Computed values

## Pb3ZrTi2O9 (lead zirconium titanium oxide) in Cmm2, No. 35, under 7.5 GPa
PET-OMAD-S (machine-learned potential) results
average volume per atom: 12.4 Å³/atom

## HfTa2NbO8 (hafnium tantalum niobium oxide) in Imm2, No. 44, uniaxial [010] strain of -2%
GGA-PBEsol results
average volume per atom: 11.7 Å³/atom

## KLaSn2O6 in I-42m, -1.5% biaxial strain in the (001) plane
PBEsol+D3 results
hole effective mass m_h* harmonically averaged over directions: 1.306 m_e
energy relative to the unstrained structure: 5.078 meV/atom
mean in-plane normal stress in the tension-positive convention: -4.162 GPa

## NiZnInSb in P3m1, +1% biaxial strain in the (0001) plane
SevenNet-l3i5 (machine-learned potential) results
energy relative to the unstrained structure: 1.483 meV/atom
mean in-plane normal stress in the tension-positive convention: 1.178 GPa

## ordered Mg0.75Zn0.25O in P2/m, No. 10
SevenNet-0 (machine-learned potential) results
formation enthalpy: -2.39 eV atom⁻¹

## Na2ZrMoO6 (sodium zirconium molybdenum oxide) in R3, No. 146
GGA-PBE results
remark: doubtful
hole effective mass m_h* harmonically averaged over directions: 4.065 m_e

## VNbO5 (vanadium niobium oxide) in Pm, No. 6, (001)-plane biaxial strain: +1.6%
GGA-PBE results
calculated band gap: 0.82 eV

## rutile SnO2 in P42/mnm, No. 136, (001)-plane biaxial strain: +0.5%
PET-MAD-S 1.6 (machine-learned potential) results
average volume per atom: 12.2 Å³/atom
experiment: unstrained SnO2 (P42/mnm): volume = 11.92 Å³/atom (diffraction)

## intermetallic NiCu8Al3 in I-4m2, No. 119
GGA-PBEsol results
formation enthalpy: -0.23 eV atom⁻¹

## BaSrNb2O6 (barium strontium niobium oxide) in P4/mmm, No. 123, (001)-plane biaxial strain: -1.5%
MACE-MPA-0 (machine-learned potential) results
energy relative to the unstrained structure: 7.163 meV/atom
mean in-plane normal stress in the tension-positive convention: -5.730 GPa

## intermetallic La2ScGa9 in P-3m1, No. 164
GGA-PBEsol results
calculated density: 6.651 g/cc
average nearest-neighbour interatomic distance: 2.906 Å
lattice constant a: 6.051 Å
c lattice constant: 7.481 Å
average Ga-site bond length (12 nearest neighbors): 3.039 Å

## Cd4ZnTe5 in Cm, -0.5% biaxial strain in the (001) plane
GGA-PBEsol results
average volume per atom: 32.4 Å³/atom

## Ga2AlP3 in P63mc
PBE+D3(BJ) results
hole effective mass m_h* harmonically averaged over directions: 0.293 m_e

## Ta2VC3 (tantalum vanadium carbide) in Immm, No. 71, (100)-plane biaxial strain: -0.75%
DFT-LDA results
average volume per atom: 10.0 Å³/atom

## CdIn2HfO6 (cadmium indium hafnium oxide) in P-6m2, No. 187
DFT-LDA results
electronic DOS in a window of about ±0.2 eV centered on the Fermi energy: 0.113 states/eV per atom

## intermetallic TaW7 in P2/m, No. 10
revTPSS results
electronic DOS in a window of about ±0.2 eV centered on the Fermi energy: 0.395 states/eV per atom

## RbKNi2F6 (rubidium potassium nickel fluoride) in P4/mmm, No. 123
PBE+U results
average volume per atom: 13.7 Å³/atom

## HfTi2O6 (hafnium titanium oxide) in I4/mmm, No. 139, lattice parameters set to HfZr2O6 values
DFT-LDA results
calculated band gap: 1.04 eV

## ordered Sn0.125Si0.875C in Pm, No. 6
TPSS results
electron effective mass m*: 0.34 m_e

## AlGaO3 (aluminum gallium oxide) in R3c, No. 161, (11-20)-plane biaxial strain: +2%
GW (G₀W₀@PBE) results
calculated E_g (direct): 5.841 eV
experiment: AlGaO3 (alloy, R-3c): band gap = 6.45 eV (film, XPS energy-loss onset)

## 2H-WSe2 in P63/mmc, +2.4% biaxial strain in the (0001) plane
PBE+D3(BJ) results
remark: doubtful
average electronic part of the relative permittivity: 13.35
isotropically averaged refractive index n(λ → ∞): 3.653
experiment: unstrained WSe2 (P63/mmc): refractive index = 4.5

## ordered Ge1.5Si1.5N4 in Imm2, No. 44, uniaxial [100] strain of +2.25%
GGA-PBE results
electron effective mass m*: 0.38 m_e

## PbAl2ZrO6 (lead aluminum zirconium oxide) in R32, No. 155
TPSS results
hole effective mass m_h* harmonically averaged over directions: 1.206 m_e

## AuCu3Sn4 in C2/m, +0.8% biaxial strain in the (001) plane
CHGNet 0.3.0 (machine-learned potential) results
energy relative to the unstrained structure: 0.280 meV/atom
mean in-plane normal stress in the tension-positive convention: 0.332 GPa

## BiSb3Se6 in R3m, No. 160
PBE+D3 results
average volume per atom: 27.7 Å³/atom

## TiNbN2 (titanium niobium nitride) in P4/mmm, No. 123, uniaxial [001] strain of -0.5%
rev-vdW-DF2 results
electronic DOS in a window of about ±0.2 eV centered on the Fermi energy: 0.447 states/eV per atom
mean magnitude of the group velocity on the Fermi surface: 8.124 10⁵ m/s
energy relative to the unstrained structure: 0.526 meV/atom
uniaxial stress (+ tensile, − compressive): -3.251 GPa

## ordered Ge0.25Si0.75O2 in Immm, No. 71, shear strain of +6.75% between the [010] and [100] directions
PET-OMat-S (machine-learned potential) results
remark: without LO-TO splitting
highest Γ-point phonon frequency: 883 cm^-1

## NaLiB2F8 in Amm2, No. 38
GGA-PBEsol results
remark: without LO-TO splitting
highest Γ-point phonon frequency: 1072 cm^-1

## Cd4Zn2S5Te in P3m1, No. 156
PET-MAD-S 1.6+D3(BJ) (machine-learned potential) results
stiffness matrix element C44: 15.44 GPa
ν_VRH: 0.364
longitudinal acoustic velocity (polycrystalline average): 4.153 km/s
speed of sound (shear waves, polycrystal): 1.919 km/s
Debye temperature Θ_D from the average sound velocity: 221.8 K

## TaV3O8 (tantalum vanadium oxide) in Pmmm, No. 47
GGA-PBE results
magnetic moment: 0.33 μB/atom

## Ge2ZrTiO6 in Pmm2, at 3 GPa
GGA-PBEsol results
average volume per atom: 12.7 Å³/atom

## B1 ScN, uniaxial [110] strain of -1.2%
GGA-PBE results
remark: without LO-TO splitting
highest Γ-point phonon frequency: 304 cm^-1
experiment: ScN (Fm-3m): highest zone-centre phonon = 340.7 cm⁻¹ (film, spectroscopic ellipsometry)